Crystal; Symmetry; System; Functional; Remark; Calculated smallest direct gap [eV]; lab value
cubic ordered Mg0.5Zn0.5Al2O4; F-43m, cubic; at 20 GPa; SCAN; -; 5.696; -
CdZnTe2; P3m1; -0.8% biaxial strain in the (0001) plane; DFT-HSE06; -; 1.472; -
PbAl2HfO6; Imm2; -; GW (G0W0@PBE); -; 4.939; -
orthorhombic ordered ZnS0.6Se0.2Te0.2; Imm2, orthorhombic; -1.5% biaxial strain in (001), no Poisson relaxation; LAK; -; 1.920; -
trigonal In2AlSb3; P3m1, trigonal; -1% uniaxial deformation along [11-20]; PBE0; -; 1.725; -
tetragonal ordered PbHf0.5Ti0.5O3; P4/mmm, tetragonal; at 8 GPa; DFT-HSE06; -; 2.812; -
rhombohedral Y2Sc2InN5; R3m, rhombohedral; -; WC; -; 1.233; -
GaNbO4; Pmc21; +2.25% shear strain between [100] and [010]; DFT-PBEsol; -; 2.080; -
MoSSe; P63mc; +2.4% biaxial strain in the (0001) plane, other dimensions held; LDA (VWN); -; 1.365; -
tetragonal ordered Mg0.5Zn0.5O; P4/mmm, tetragonal; -; PBE0@PBE; -; 5.601; Mg0.5Zn0.5O (alloy, P63mc): band gap 4.5 eV (film)
hexagonal InTe; P63/mmc, hexagonal; under biaxial strain of -2.4% in the (0001) plane; DFT-HSE06; -; 1.312; InTe (P63/mmc): band gap 2.1 eV (film, 1 layer, scanning tunnelling spectroscopy)
MgPb2TeO6; Fm-3m; -0.75% biaxial strain in the (001) plane; B3LYP; doubtful: the step to a band edge, which was taken from another method's bands, may not hold here; 4.631; -
tetragonal ordered AlP0.5As0.5; P-4m2, tetragonal; -; DFT-HSE06; -; 2.139; -
Zn2SSe; P3m1; -; HSE06@PBE; -; 2.566; -
LiBiHf2O6; P4/mmm; -; HSE06@PBE; -; 3.978; -
PbHf2SiO8; Imm2; -; HSE06@PBE; -; 2.724; -
InPS2Te2; C2; -; GW (G0W0@PBE); -; 0.937; -
MgSn3O4; P4mm; -; PBE0; -; 2.996; -
trigonal SnPtS3Se; P3m1, trigonal; under biaxial strain of -2.4% in the (0001) plane; r2SCAN+rVV10; -; 1.649; -
monoclinic ordered Cd0.75Zn0.25Se; Cm, monoclinic; -; revPBE+D3(BJ); -; 0.707; -
β-SnSe; -; -; LAK; -; 0.812; SnSe (orthorhombic layered Pmcn, Pnma): smallest direct gap 1.05 eV (300 K, polarised white-light reflection/transmission)
orthorhombic BaAg2TiSe4; I222, orthorhombic; under biaxial strain of +1% in the (001) plane; DFT-PBEsol; doubtful: the gap is so narrow that the bands may be crossed or inverted; 0.054; -
monoclinic Ga2Al5As7; C2, monoclinic; ordered, space group C2, 52% unlike pairs; HSE06@PBE; -; 2.266; -
B4 MgS; -; -; PBE0@PBE; -; 5.194; -